DFT results

In experiments on Fe3Sn (P63/mmc), the ordered moment is 2.2 μB (for Fe, saturation magnetisation). We ran r2SCAN meta-GGA on Fe3Sn in P63/mmc and found that its DOS within ~0.2 eV of EF is 0.544 states/eV per atom, its degree of spin polarisation around EF is -27.56 % and its largest single-site spin moment (m_max) is 2.636 Bohr magnetons.
When the (100) surface plane of In in I4/mmm (7.7 Å thick film) is calculated with DFT (PBEsol) (remark: doubtful), the DOS within ~0.2 eV of EF is 0.435 states/eV per atom.
We ran PBE+D3(BJ) on SnTiSe4 in P2/m and found that its DOS within ~0.2 eV of EF is 0.293 states/eV per atom.
When the (10-10) surface plane of RbC8 in P6/mmm (17.2 Å thick film) is calculated with DFT-LDA, the DOS within ~0.2 eV of EF is 0.430 states/eV per atom.
When the (010) surface plane of Nb6AsP5 in Imm2 (5.0 Å thick film) is calculated with DFT (PBE), the DOS within ~0.2 eV of EF is 0.860 states/eV per atom.
We ran DFT (PBEsol) on the (11-20) surface of AgCu2 in P-3m1 (4.0 Å film) and found that its DOS within ~0.2 eV of EF is 0.394 states/eV per atom.
When the (110) surface plane of Ti4CN3 in P4/mmm (6.3 Å thick film) is calculated with WC, the DOS within ~0.2 eV of EF is 0.333 states/eV per atom.
When a (11-20)-oriented film of MoP (~10 Å thick, outermost P replaced by C) is calculated with DFT (PBEsol), the DOS within ~0.2 eV of EF is 0.664 states/eV per atom.
When a (100)-oriented film of ZnPtZr4 (film thickness ca. 11 Å, Miller indices {001} referred to the underlying tetragonal lattice) is calculated with DFT (PBEsol), the DOS within ~0.2 eV of EF is 1.208 states/eV per atom.
When Ru in Fm-3m is calculated with DFT (PBE), the DOS within ~0.2 eV of EF is 1.114 states/eV per atom and the mean Fermi speed is 6.649 10⁵ m/s.
We ran DFT-LDA on the (001) surface plane of rock-salt InN in Fm-3m (11.6 Å thick film) (remark: doubtful) and found that its DOS within ~0.2 eV of EF is 0.087 states/eV per atom.
When the (100) surface plane of PdPtW in Imm2 (4.1 Å thick film) is calculated with rev-vdW-DF2, the DOS within ~0.2 eV of EF is 0.971 states/eV per atom.
When the (100) surface of Fe2Ni3 in C2/m (10.6 Å film) is calculated with DFT-LDA, the DOS within ~0.2 eV of EF is 1.131 states/eV per atom, the degree of spin polarisation around EF is -47.49 % and the largest single-site spin moment (m_max) is 2.756 Bohr magnetons.
When NbWMo in Fmm2 is calculated with DFT (PBE), the DOS within ~0.2 eV of EF is 0.505 states/eV per atom and the mean Fermi speed is 7.559 10⁵ m/s.
We ran r2SCAN meta-GGA on the (001) surface of PtCu2Al2 in C2/m (8.9 Å film) and found that its DOS within ~0.2 eV of EF is 0.290 states/eV per atom.
We ran DFT (PBE) on the (11-20) surface plane of GaCu2Ba in R-3m (6.5 Å thick film) and found that its DOS within ~0.2 eV of EF is 0.764 states/eV per atom.
We ran DFT (PBE) on the (001) surface plane of Zr2HfN3 in Immm (14.4 Å thick film) and found that its DOS within ~0.2 eV of EF is 0.363 states/eV per atom.
We ran DFT (PBEsol) on the (010) surface of CoNiB in Ima2 (7.4 Å film) and found that its DOS within ~0.2 eV of EF is 0.976 states/eV per atom, its degree of spin polarisation around EF is -22.62 % and its largest single-site spin moment (m_max) is 1.300 Bohr magnetons.
When hcp Cu is calculated with DFT (PBE), the DOS within ~0.2 eV of EF is 0.331 states/eV per atom and the mean Fermi speed is 9.710 10⁵ m/s.
When the (010) surface plane of CrTi2Zr2N5 in Immm (6.5 Å thick film) is calculated with r2SCAN meta-GGA, the DOS within ~0.2 eV of EF is 0.329 states/eV per atom, the degree of spin polarisation around EF is 2.78 % and the largest single-site spin moment (m_max) is 3.167 Bohr magnetons.
We ran DFT (PBEsol) on the (11-20) surface plane of FeNi in P-6m2 (6.2 Å thick film) and found that its DOS within ~0.2 eV of EF is 1.066 states/eV per atom, its degree of spin polarisation around EF is -67.83 % and its largest single-site spin moment (m_max) is 2.952 Bohr magnetons.
We ran DFT (PBE) on rutile-type IrO2 and found that its DOS within ~0.2 eV of EF is 0.487 states/eV per atom.
When the (0001) surface plane of C40 TaSi2 in P6222 (11.0 Å thick film) is calculated with r2SCAN meta-GGA, the DOS within ~0.2 eV of EF is 0.685 states/eV per atom.
We ran DFT-LDA on the (110) surface plane of Fe2MnSi in Fm-3m (7.8 Å thick film) (remark: doubtful) and found that its DOS within ~0.2 eV of EF is 1.068 states/eV per atom, its degree of spin polarisation around EF is 40.29 % and its largest single-site spin moment (m_max) is 2.458 Bohr magnetons.